tetragonal ordered BeSn0.5Ge0.5P2 (I-42m, no. 121) was studied in r2SCAN, where its calculated band gap equals 0.69 eV.

Within r²SCAN+U, orthorhombic Mg2VO3 (Fddd, no. 70) is found to have a formation energy of -2.74 eV/atom.

cubic Nb6PtAs (Pm-3, no. 200) was studied in r²SCAN+rVV10, where its density equals 10.08 g/cm³, its energy above competing phases equals 95 meV/atom, its cohesive energy equals 6.58 eV/atom and its states at Fermi level equals 1.26 per eV per atom.

hexagonal VTcSi (P-62m, no. 189) was studied in r2SCAN, where its largest atomic moment equals 0.90 μB, its magnetisation equals 0.00 T, its size of the spin polarisation at Fermi level equals 0.00 % and its lead of parallel spins over the best other order equals -6 meV per magnetic atom.

Within r2SCAN, trigonal boron trioxide (B2O3) (P3_121, no. 152) is found to have a volume of 20.3 Å³/atom. As measured, B2O3 (P31) has a volume of 9.05 Å³/atom (diffraction).

Within r²SCAN+U, monoclinic lutetium nickelate (LuNiO3) (P2_1/c, no. 14) is found to have a volume of 10.3 Å³/atom. In experiments on it, the volume is 10.31 Å³/atom (diffraction).

Within r²SCAN, from the optical spectrum, tetragonal Y2BiO2 (I4/mmm, no. 139) is found to have a plasma energy of the free electrons of 4.84 eV.

Within PBEsol with the coupling to phonons, rhombohedral Be3Ti4N6 (R3m, no. 160) is found to have a Sommerfeld coefficient γ of 10.57 mJ/(mol K²).

orthorhombic BaAg2SnSe4 (I222, no. 23) was studied in HSE06, where its calculated band gap equals 0.97 eV. In experiments on it, the band gap is 1.42 eV (298 K, diffuse reflectance).

tetragonal Nb2MoGa (P4_2/mmc, no. 131) was studied in r2SCAN, where its volume equals 16.4 Å³/atom.

Within Boltzmann equation in r²SCAN, Pb3BiNiNb3O13 (Cc) (temperature: 300) (remark: without scattering by spins) is found to have a mean lattice thermal conductivity at 300 K by the Boltzmann equation in r2SCAN of 0.94 W/(m K), a lattice thermal conductivity in its worst direction at 300 K by the Boltzmann equation in r2SCAN of 0.89 W/(m K) and a ratio of the best direction's lattice thermal conductivity to the worst's at 300 K by the Boltzmann equation in r2SCAN of 1.15.

GdCuO2 (R-3m) was studied in HSE06, where its formation energy equals -2.42 eV/atom.